According to vdW-DF-cx, Ruddlesden–Popper F4K2Ni (remark: not the ground state) has an atomic volume of 15.3 Å^3/atom. Experimentally, it has a volume of 15.06 Å³/atom (diffraction).

According to PET-OMat-S (machine-learned potential), CoCu2 (Fm-3m, No. 225) has a modulus of rigidity (Hill average) of 11.00 GPa, a VRH-averaged elastic modulus E of 31.92 GPa, an elastic tensor component C11 of 116.9 GPa, an elastic tensor component C12 of 102.8 GPa, an elastic tensor component C44 of 14.81 GPa and an isotropic Poisson ratio (VRH) of 0.451.

At the MACE-MPA-0 (machine-learned potential) level, an isolated sheet of MoO3 (+1% in-plane uniaxial strain perpendicular to the shortest lattice vector, other dimensions fixed) shows an E(ε) − E(0) of 0.314 meV atom⁻¹ and a uniaxial stress (tension positive) of 0.523 N/m.

At the PBEsol level, Ba3O9Ta2Zn (P-3m1, No. 164) shows an atomic volume of 13.6 Å^3/atom.

According to PET-MAD-S 1.6 (machine-learned potential), MoO6W (P4mm, No. 99) has a frequency of the lowest Γ-point optical mode (negative values denote imaginary frequencies) of -178.5 cm⁻¹.

At the PET-OMat-S (machine-learned potential) level, AlC2TaTi2 (P6_3/mmc, No. 194) (biaxial ε∥ = -3.6%, (0001) plane) shows an E(ε) − E(0) of 45.09 meV atom⁻¹ and an average in-plane stress (σxx + σyy)/2 (tensile > 0) of -16.38 GPa.

At the rSCAN level, AgCoCuSn (F-43m, No. 216) shows a DOS near EF (about ±0.2 eV) of 0.298 states/eV per atom, an average vF of 7.565 10⁵ m/s, a spin polarization near EF of -17.16 % and a largest atomic spin magnetic moment of 1.524 μB.

According to PBE, N2VW (P-3m1, No. 164) has a DOS near EF (about ±0.2 eV) of 0.506 states/eV per atom and an average vF of 4.833 10⁵ m/s.

According to PBE+U, BiLaO7V2 (Imma, No. 74) has a net magnetization of 0.09 Bohr magnetons per atom.

According to MACE-MPA-0+D3(BJ) (machine-learned potential), MnS5Zn4 (P3m1, No. 156) (biaxial ε∥ = -1.6%, (11-20) plane) has an atomic volume of 19.5 Å^3/atom.

According to PBEsol, Ru3Si3VZr2 (Amm2, No. 38) (+3% axial strain in the [001] direction) has a DOS near EF (about ±0.2 eV) of 0.710 states/eV per atom, an E(ε) − E(0) of 9.705 meV atom⁻¹ and a uniaxial stress (tension positive) of 6.608 GPa.

According to PBE, Au7O4Tl (C2/m, No. 12) has an average nearest-neighbor distance at the 2-coordinate Tl site of 2.717 angstrom.

According to r2SCAN, Pb2HfTiO6 (I4mm) (at 2.5 GPa) has a change in cell volume of -1.927 %.

At the revPBE+D3(BJ) level, ClFSr (P4/nmm, No. 129) shows a modulus of rigidity (Hill average) of 24.46 GPa, a VRH-averaged elastic modulus E of 62.57 GPa, an elastic tensor component C11 of 80.40 GPa, an elastic tensor component C12 of 22.80 GPa and an elastic tensor component C13 of 36.28 GPa. In experiments on it, the C11 is 93.8 GPa (ultrasonic and Brillouin scattering) and the C12 is 29.6 GPa (ultrasonic and Brillouin scattering).

At the mBJ level, Ga2InN3 (R3, No. 146) (+0.8% axial strain in the [0001] direction) shows a computed minimum direct band gap of 1.906 eV.

According to PBEsol, Li2O6PbW (P4/m, No. 83) has an elastic tensor component C33 of 397.2 GPa and an elastic tensor component C44 of 37.84 GPa.

According to PBE0, cubic perovskite O3PbSn has a computed band gap of 3.49 eV. When O3PbSn (Fd-3m) is measured, the band gap is 2.8 eV (powder, UV-vis diffuse reflectance).

According to SevenNet-0 (machine-learned potential), GeSi7TaW3 (Imm2, No. 44) has a modulus of rigidity (Hill average) of 58.75 GPa and a VRH-averaged elastic modulus E of 160.0 GPa.

At the PBE level, L12-ordered CuPt3 (sheared by +1.2% between the [110] and [001] axes) (remark: doubtful) shows an average vF of 3.861 10⁵ m/s.

At the PBE0@PBE level, Ca3O8P2 (R-3m, No. 166) shows a computed minimum direct band gap of 8.379 eV.

At the MACE-MPA-0 (machine-learned potential) level, Mg2O6SiSn (R3, No. 146) shows a compression modulus of 155 GPa.

At the PET-OMAD-S (machine-learned potential) level, tausonite (O3SrTi) shows an atomic volume of 11.8 Å^3/atom. Experiment gives it a volume of 11.91 Å³/atom (diffraction).

According to PBEsol, CrCuS2 (R-3m, No. 166) (remark: doubtful) has a harmonic mean of the directional hole effective masses of 0.497 m₀.

According to rVV10, S10Sn4Ta (P-3m1, No. 164) has an atomic volume of 22.9 Å^3/atom.